According to DFT (PBEsol), AuAgO (Cmme) (+1.6% uniaxial strain parallel to [100]) has a direction-averaged hole mass m<sub>h</sub> (harmonic mean) of 0.257 m_0, a strain energy of 0.373 meV per atom and a σ (uniaxial, tension positive) of 0.445 GPa.
According to PBE+D3(BJ), β-TiCl3 (P63/mcm) (on the lattice of ZrCl3) has a highest spin moment of any atom of 0.167 Bohr magnetons.
At the DFT (LDA) level, LiCrTiO<sub>4</sub> (lithium chromium titanate) (Imma) (+2.4% biaxial strain in (010), no Poisson relaxation) shows a total magnetic moment per atom of 0.0 Bohr magnetons per atom.
According to vdW-DF2, Sr2HfRuO6 (C2/m) has a density of states within about 0.2 eV of the Fermi energy of 0.331 states/eV per atom, a spin polarization P close to the Fermi level of -99.62 % and a highest spin moment of any atom of 1.358 Bohr magnetons.
According to MACE-MPA-0 (machine-learned potential), Au<sub>4</sub>BaP<sub>2</sub> (R-3m) has a cell volume per atom of 22 A^3/atom.
According to DFT (PBE), ordered Ge<sub>0.5</sub>Si<sub>2.5</sub>N<sub>4</sub> (Pm) ((001) in-plane biaxial strain of -1.5%) has a cell volume per atom of 11 A^3/atom.
According to DFT (LDA), wurtzite cadmium telluride (P6<sub>3</sub>mc) has a cell volume per atom of 33 A^3/atom. As measured, CdTe (F-43m) has a volume of 34.01 Å³/atom (diffraction).
According to PBE+D3(BJ), 2H-lead iodide ((0001) in-plane biaxial strain of -0.75%) has a strain energy of 0.390 meV per atom and a mean biaxial stress (tension positive) of -0.201 GPa.
According to DFT (PBE), RuTiSr<sub>2</sub>O<sub>6</sub> (I4/m) ((001) in-plane biaxial strain of +2.4%) has a total magnetic moment per atom of 0.2 Bohr magnetons per atom.
According to DFT (LDA), ZrSiC<sub>2</sub> (Cm) (pressurized to 6 GPa) has a calculated VBM–CBM gap of 0.2 eV.
At the PET-MAD-S 1.6 (machine-learned potential) level, B<sub>12</sub>GeC<sub>2</sub> (Cm) (+1.2% uniaxial strain parallel to [001]) shows a cell volume per atom of 8 A^3/atom.
According to SevenNet-l3i5 (machine-learned potential), face-centered cubic silver has a cell volume per atom of 18 A^3/atom. As measured, it has a volume of 17.06 Å³/atom (diffraction).
According to PET-OMat-S (machine-learned potential), K2Ge2Se5 (C2/c) (remark: doubtful: it relaxed to a cell whose proportions differ from the given one's by over 8%) has an E<sub>f</sub> of -0.7 eV per atom.
At the PBEsol0 level, AlYSc<sub>2</sub>N<sub>4</sub> (P4/mmm) (lattice fixed to that of Sc<sub>2</sub>InAlN<sub>4</sub>) shows a calculated smallest direct gap of 1.677 eV.
According to DFT (PBE), NaFeF<sub>3</sub> (sodium iron trifluoride) (Cmcm) ((010) in-plane biaxial strain of +1.5%) has a total magnetic moment per atom of 0.8 Bohr magnetons per atom.
At the DFT (PBEsol) level, AlIn<sub>3</sub>P<sub>2</sub>As<sub>2</sub> (Fmm2) (Amm2 ordered phase, 50% dissimilar pairs) shows a ΔE vs. Pmm2 order of -5.415 meV per atom.